We ran r²SCAN on strontium calcium gold antimonide (SrCaAuSb) (F-43m) and found that its heat of formation is -1.03 eV/atom.
When Ti$_{3}$NbSb$_{2}$P$_{2}$ (P3m1) (uniaxial [0001] strain of +3%, laterally clamped) is calculated with PET-OMat-S (machine-learned potential), the strain energy E$_{s}$ is 8.408 meV/atom and the uniaxial tensile stress (negative in compression) is 4.888 GPa.
When orthorhombic silicon disulfide (Ibam) ([100] axis strained uniaxially by -1.5%) is calculated with optPBE-vdW, the cell volume per atom is 25.4 Å3/atom. In the lab, unstrained SiS2 (Ibam) shows a volume of 24.96 Å³/atom (diffraction).
We ran OFR2 on MnP-type iridium monosilicide and found that its cell volume per atom is 14.1 Å3/atom. When it is measured, the volume is 13.99 Å³/atom (diffraction).
When wurtzite cadmium selenide ((0001) in-plane biaxial strain of -0.5%) is calculated with PBEsol, the theoretical band gap is 0.53 eV. Measurements on unstrained CdSe (hexagonal, P63mc) find a band gap of 1.7 eV.
We ran MS-B86bl on barium scandium telluride (BaSc$_{2}$Te$_{4}$) (Cccm) and found that its harmonic average of the effective mass of holes over crystal directions is 1.117 m0.
When silver hexafluoroantimonate (AgSbF$_{6}$) (R-3) is calculated with G0W0+BSE, the electron–hole binding energy of the lowest direct excitonic state is 1.454 eV and the RI at 589 nm (incl. excitons) is 1.489.
We ran HSEsol on intermetallic AuNi$_{2}$Zn (I-4m2) and found that its cell volume per atom is 12.5 Å3/atom.
When beta-hafnium molybdate ((001) in-plane biaxial strain of -1%) is calculated with r²SCAN (remark: without LO-TO splitting), the highest optical phonon frequency at Γ is 1026 cm^-1.
We ran r²SCAN on antiperovskite AlLu$_{3}$C (remark: without LO-TO splitting) and found that its highest optical phonon frequency at Γ is 402 cm^-1.
When WTiS$_{2}$Te$_{2}$ (P-6m2) ([11-20] axis strained uniaxially by +2%) is calculated with r²SCAN, the largest local spin magnetic moment μ$_{spin}$ is 0.102 μ_B.
When magnesium zinc oxide (Mg$_{5}$ZnO$_{6}$) (P-3m1) (at 10 gigapascals) is calculated with r²SCAN, the volume strain ε$_{V}$ is -5.012 %.
When CdZnSSe (Cm) (at 1 gigapascals) is calculated with r²SCAN, the cell volume per atom is 23.6 Å3/atom.
We ran PBEsol+SOC on intermetallic Ti$_{2}$CuAl$_{3}$ (R-3m) ((11-20) in-plane biaxial strain of +1.5%) and found that its density of states within about 0.2 eV of the Fermi energy is 0.962 states/eV per atom, its largest local spin magnetic moment μ$_{spin}$ is 0.208 μ_B and its maximum on-site orbital magnetic moment (absolute value) is 0.003 μ_B.
When Zr8Co2CuNi (P422) is calculated with HSE03, the theoretical band gap is 0.00 eV.
We ran DD-r2SCANH on strontium indium lead chloride (SrIn$_{2}$PbCl$_{6}$) (R3) (constrained to the CaIn$_{2}$PbCl$_{6}$ lattice) and found that its theoretical smallest valence-to-conduction band gap at the same k-point is 5.033 eV.